Calculated properties

Crystal  Symmetry  Case  lab value  Functional  Remark  Result
SnTiS4 (tin titanium sulfide)  P-3m1, #164  -  -  AM05  doubtful: the gap is so narrow that the bands may be inverted  hole effective mass (harmonic mean over directions) 0.650 mₑ
H2SeO3  P1, #1  pressurized to 6 GPa  -  PBEsol+D3(BJ)  -  hole effective mass (harmonic mean over directions) 1.706 mₑ
GaAl2SbAs2  I-4m2, #119  pressurized to 6 GPa  -  PBE  -  hole effective mass (harmonic mean over directions) 0.184 mₑ
Ag2TaNbO6 (silver tantalum niobium oxide)  Amm2, #38  -  -  PBEsol  doubtful  hole effective mass (harmonic mean over directions) 1.228 mₑ
K2SnGeO4  C2  -  -  LDA  -  hole effective mass (harmonic mean over directions) 2.781 mₑ
SnGe3Se3Te  Pm, #6  ε_[010] = -0.75%, uniaxial  -  rev-vdW-DF2  -  hole effective mass (harmonic mean over directions) 0.320 mₑ; E_strain 0.301 meV/atom; σ (uniaxial, tension positive) -0.361 GPa
InGaO3 (indium gallium oxide)  R32, #155  (0001)-plane biaxial strain: -2.25%  -  PBE+D3(BJ)  doubtful  hole effective mass (harmonic mean over directions) 2.251 mₑ
CSi3O8  C2, #5  -  -  PBEsol  doubtful  hole effective mass (harmonic mean over directions) 2.181 mₑ
Ruddlesden-Popper Sr2SnO4  I4/mmm, #139  (100)-plane biaxial strain: -2%  -  PBE+D3  -  hole effective mass (harmonic mean over directions) 1.323 mₑ
InGaAl4N6 (indium gallium aluminum nitride)  P3m1, #156  (0001)-plane biaxial strain: -0.75%  -  PBE  -  hole effective mass (harmonic mean over directions) 0.762 mₑ
AgFeF4 (silver iron fluoride)  Cmmm, #65  -  -  PBEsol  doubtful  hole effective mass (harmonic mean over directions) 1.286 mₑ
In2GaAlO6 (indium gallium aluminum oxide)  Cm, #8  uniaxial strain ∥ [010]: -3%, transverse dimensions constant  -  PBEsol  -  hole effective mass (harmonic mean over directions) 2.463 mₑ; E_strain 10.29 meV/atom; σ (uniaxial, tension positive) -9.260 GPa
3R-MoS2  R3m, #160  +1% (0001) biaxial strain, out-of-plane dimension fixed  unstrained MoS2 (2H, P63/mmc): hole mass 0.8 m_e (in the basal plane, 20 K, ARPES)  PBEsol  -  hole effective mass (harmonic mean over directions) 0.624 mₑ
GaAlInB5N8  Pm, #6  -2.25% (001) biaxial strain, out-of-plane dimension fixed  -  revPBE  -  hole effective mass (harmonic mean over directions) 1.013 mₑ
Pb3ZrTi2O9 (lead zirconium titanium oxide)  Cm, #8  -  -  LDA  -  hole effective mass (harmonic mean over directions) 0.509 mₑ
Al4P2AsSb  Pmm2  at 6 GPa  -  PBEsol  doubtful: the gap is so narrow that the bands may be inverted  hole effective mass (harmonic mean over directions) 0.350 mₑ